Compound & Space group & Case & Theory & Volume [Å³/atom] & measured \\
\hline
Ba2TiSnO6 & Pmm2 & -2% biaxial strain in the (001) plane & DFT-PBE & 13.7 & - \\
tetragonal ordered InP0.5As0.5 & P-4m2 & external pressure of 2 GPa & DFT (LDA) & 25.1 & - \\
BiInN2 & R-3m & - & DFT-PBE & 15.1 & - \\
rhombohedral Mg2SnGeO6 & R3 & external pressure of 2 GPa & rigid-ion Morse (force field) & 10.5 & - \\
monoclinic ordered W0.5Mo0.5O3 & P2_1 & uniaxial strain ε = +1.5% along [010] & DFT-PBEsol & 13.8 & - \\
hexagonal Gd3Ni7BP & P6_3/mmc & - & PBE+U & 14.3 & - \\
cubic Li2InPb & Fm-3m & - & revPBE & 22.1 & - \\
orthorhombic ordered Hf0.75Ti0.25C & Pmmm & +1% (001) biaxial strain & PET-OMAD-S (machine-learned potential) & 11.9 & - \\
wurtzite cadmium sulphide & - & - & SevenNet-l3i5 (machine-learned potential) & 26.2 & volume 25.12 Å³/atom (diffraction) \\
orthorhombic MnFe2Ni3 & Pmmm & -0.75% (100) biaxial strain & PET-OMat-S (machine-learned potential) & 11.3 & - \\
cubic PbZrO3 & Pm-3m & started as Pmmm & SevenNet-0 (machine-learned potential) & 14.9 & PbZrO3 (Pbam): volume 14.27 Å³/atom (100 K, diffraction) \\
MnFeNi2 & P4/mmm & -2% biaxial strain in the (001) plane & DFT-PBEsol & 10.6 & - \\